Computed values

According to HSE, Cd8Zn3RhTe12 [#1] has a theoretical energy band gap of 1.28 eV. According to HSE, AgIn2SbTe2 [#8] has a theoretical energy band gap of 0.65 eV. At the r²SCAN level, Sm2HgO4 [#12] (remark: 4f levels left out) shows a theoretical energy band gap of 2.77 eV. According to r2SCANh, Cd2ZnSe3 [#44] has a theoretical energy band gap of 1.75 eV. In experiments on Cd2ZnSe3 (alloy, P63mc), the band gap is 1.99 eV (295 K, photoluminescence). At the HSE level, SrSc2O4 [Cmcm] shows a theoretical energy band gap of 4.47 eV. According to HSE, MgB2C2 [Ibam] has a theoretical energy band gap of 1.29 eV. At the DD-RSH-CAM with spin-orbit coupling level, SnC2O4 [C2/c] shows a theoretical energy band gap of 5.37 eV. At the r²SCAN level, Sc2Zr3Ge4 [P41212] shows a theoretical energy band gap of 0.00 eV. According to HSE, calcium orthogermanate (Ca2GeO4) [#227] has a theoretical energy band gap of 4.16 eV. At the HSE level, barium cyanamide (BaCN2) [#140] shows a theoretical energy band gap of 3.81 eV. At the HSE level, Mg8Mn3O11 [#166] shows a theoretical energy band gap of 4.12 eV. According to HSE, BaSrSiS4 [#11] has a theoretical energy band gap of 3.93 eV. According to r²SCAN, Fe3GaAl2 [P4/mmm] has a theoretical energy band gap of 0.00 eV. At the HSE06 with spin-orbit coupling level, Bi2Sn4Se7 [C2/m] shows a theoretical energy band gap of 0.00 eV. At the HSE level, α-strontium cyanamide shows a theoretical energy band gap of 4.84 eV. According to rev-vdW-DF2, scandium chloride (ScCl3) [#148] has a theoretical energy band gap of 3.59 eV. According to HSE06+D3, tetragonal LaBiOS2 has a theoretical energy band gap of 1.17 eV. Experimentally, LaBiOS2 (P4/nmm) has an optical gap of 1.0 eV (from a Tauc plot that assumes a direct transition, at an unstated temperature, by diffuse reflectance, on a powder). According to GW (G0W0@r2SCAN), nitrous oxide (N2O) [#62] has a theoretical energy band gap of 11.12 eV. According to r2SCAN+U, beta-nickel pyrophosphate has a theoretical energy band gap of 4.05 eV. According to HSE, stannite Ag2ZnSnTe4 has a theoretical energy band gap of 0.41 eV. At the r²SCAN level, LaCo3Ga2 [P6/mmm] shows a theoretical energy band gap of 0.00 eV. At the HSE level, CaZn2N2 [P-3m1] shows a theoretical energy band gap of 1.89 eV. In the lab, it shows a band gap of 1.9 eV (crystalline CaZn2N2, powder, 300 K, optical absorption). According to r²SCAN, Sc12Zr24C24N12F [#146] (spin polarisation off) has a theoretical energy band gap of 0.00 eV. According to G0W0 with spin-orbit coupling, barium magnesium niobate (Ba3MgNb2O9) [#164] has a theoretical energy band gap of 4.68 eV.